Computed values

When AlSb is calculated with DFT (LDA), the cell volume per atom is 28.4 A^3/atom. When it is measured, the volume is 28.86 Å³/atom (diffraction).

We ran DFT-PBE on LaFe2Si2 (I4/mmm, no. 139) and found that its cell volume per atom is 16.4 A^3/atom.

We ran DFT (r2SCAN) on Tl2CdGeTe4 (I-42m, no. 121) and found that its cell volume per atom is 32.9 A^3/atom. In the lab, it shows a volume of 31.08 Å³/atom (175 K, diffraction).

We ran PET-MAD-S 1.6 (machine-learned potential) on BaSrBi (Imm2) and found that its cell volume per atom is 42.0 A^3/atom.

When BaSrCu4B4O12 (I422) is calculated with DFT-PBE (remark: not the ground state), the cell volume per atom is 13.6 A^3/atom.

We ran DFT (LDA) on SnSSe (C2/m, no. 12) and found that its cell volume per atom is 23.2 A^3/atom.

When SbNbSe4 (P2/m, no. 10) is calculated with PBE+D3(BJ), the cell volume per atom is 24.0 A^3/atom.

When CoAl2 (P-3m1, no. 164) is calculated with BLYP, the cell volume per atom is 14.4 A^3/atom.

We ran optB88-vdW on TaSnSe4 (P2/m, no. 10) and found that its cell volume per atom is 26.1 A^3/atom.

When zinc blende Sn0.5Ge0.5 is calculated with GFN1-xTB (tight binding), the cell volume per atom is 28.3 A^3/atom.

When MgScAlO4 (R3m, no. 160) is calculated with rigid-ion Morse (force field), the cell volume per atom is 10.8 A^3/atom.

We ran PET-OMat-S (machine-learned potential) on Ni3Zn2Pt (C2/m, no. 12) and found that its cell volume per atom is 12.5 A^3/atom.

When ordered AgCuZn0.5Cd0.5 (Imm2, no. 44) is calculated with DFT-PBEsol, the cell volume per atom is 15.8 A^3/atom.

We ran DFT-PBE on VTaC2 (P4/mmm, no. 123) and found that its cell volume per atom is 10.3 A^3/atom.

When BiSb3S6 (Cm) is calculated with rev-vdW-DF2, the cell volume per atom is 24.9 A^3/atom.

We ran DFT-PBEsol on Cu4OS (P-43m, no. 215) and found that its cell volume per atom is 15.5 A^3/atom.

When Ti2NbVO8 (C222, no. 21) is calculated with MACE-MPA-0 (machine-learned potential), the cell volume per atom is 12.4 A^3/atom.

When CdMgZn2Se2Te2 (Cmm2) is calculated with DFT-PBE, the cell volume per atom is 29.0 A^3/atom.

When HfGeSi4N8 (Pm, no. 6) is calculated with DFT-PBEsol, the cell volume per atom is 11.7 A^3/atom.

We ran DFT-PBEsol on MnP-type PtGe (Pnma, no. 62) and found that its cell volume per atom is 16.2 A^3/atom. Experimentally, it has a volume of 16.08 Å³/atom (diffraction).

When cation-ordered wurtzite Zn3WN4 is calculated with DFT-PBEsol, the cell volume per atom is 12.1 A^3/atom.

We ran DFT-PBEsol on Ba3In2O6 (I4/mmm, no. 139) and found that its cell volume per atom is 17.1 A^3/atom. In experiments on it, the volume is 17.33 Å³/atom (diffraction).

When B20 MnSi (P213) is calculated with PET-OMat-S (machine-learned potential), the cell volume per atom is 11.6 A^3/atom. Experiment gives it a volume of 11.84 Å³/atom (diffraction).

We ran DFT-PBEsol on alpha-GeTe (R3m, no. 160) and found that its cell volume per atom is 26.0 A^3/atom. In experiments on GeTe (Fm-3m), the volume is 26.81 Å³/atom (diffraction).

When ZrV2O6H2 (P-3m1, no. 164) is calculated with PBE+D3(BJ), the cell volume per atom is 14.6 A^3/atom.

We ran r2SCAN+rVV10 on CdO (Fm-3m, no. 225) and found that its cell volume per atom is 12.9 A^3/atom. Measurements on it find a volume of 12.95 Å³/atom (diffraction).

When Ni2PAs (C2/m) is calculated with PET-OMat-S (machine-learned potential), the cell volume per atom is 13.4 A^3/atom.

We ran DFT-PBE on ordered Ga0.75Al0.25P (Pmm2, no. 25) and found that its cell volume per atom is 20.9 A^3/atom.

When Cd3Zn3S4Se2 (P3m1) is calculated with DFT-PBEsol, the cell volume per atom is 23.1 A^3/atom.

We ran MACE-MPA-0+D3(BJ) (machine-learned potential) on Mg6SiSn2 (Immm, no. 71) and found that its cell volume per atom is 23.4 A^3/atom.

When Si2CGe (Pmn2_1, no. 31) is calculated with MACE-MPA-0 (machine-learned potential), the cell volume per atom is 14.7 A^3/atom.

We ran EAM (force field) on awaruite (FeNi3) and found that its cell volume per atom is 10.4 A^3/atom. As measured, FeNi3 (Pm-3m) has a volume of 11.14 Å³/atom (diffraction).